| compound | space group | system | theory | bulk modulus B [GPa] | observed |
|---|---|---|---|---|---|
| rock-salt LaP | Fm-3m | - | PET-OMAD-S (machine-learned potential) | 68 | bulk modulus 67 GPa |
| Cd2ZnSe3 | Imm2 | - | PET-OMAD-S+D3(BJ) (machine-learned potential) | 59 | - |
| Y2ScAlN4 | P2/m | - | PBEsol | 189 | - |
| ordered MgSn0.5Ge0.5O3 | R3 | - | SevenNet-l3i5 (machine-learned potential) | 169 | - |
| Cd3ZnSeTe3 | R3m | - | PET-OMat-S (machine-learned potential) | 38 | - |
| CdAl2SiO6 | P-3m1 | - | MACE-MPA-0+D3(BJ) (machine-learned potential) | 115 | - |
| nickel monoaluminide | R-3m | starting model isostructural with CuPt | AM05 | 159 | NiAl (Pm-3m): bulk modulus 158 GPa |
| Al4AsSb3 | R3m | - | PBE | 52 | - |